compound, symmetry, system, measured, functional, calculated Eg [eV]
ZrNiZnAl, No. 164, -, -, BEEF-vdW, 0.00
Cd3Mg2S4Se, No. 160, -, -, hybrid DFT (HSE06), 2.08
FeO2, No. 102, uniaxial [100] strain of +1.6%, -, PBE0, 1.97
Ti4NbMo3C4, R3m, -, -, hybrid DFT (HSE06), 0.00
RuZnGaAl, No. 216, -, -, DFT (r2SCAN), 0.00
ordered Hg0.2Zn0.8Te, No. 119, P = 4 GPa, -, DFT (r2SCAN), 1.43
Rb2AuBr, No. 160, in the unit cell of Rb2AuI, -, sX-LDA, 2.36
NaLiBF5, No. 15, -, -, DSH, 14.38
Zr3S4Te2, No. 164, P = 6 GPa, -, hybrid DFT (HSE06), 0.00
ScGe2, No. 63, -, "band gap = 0 eV (a metal, no gap)", HSEsol, 0.00
CdTl4P4S, R3m, at 0.5 GPa, -, r2SCAN+SOC, 0.00
YScZr, P3m1, -, -, rev-vdW-DF2, 0.00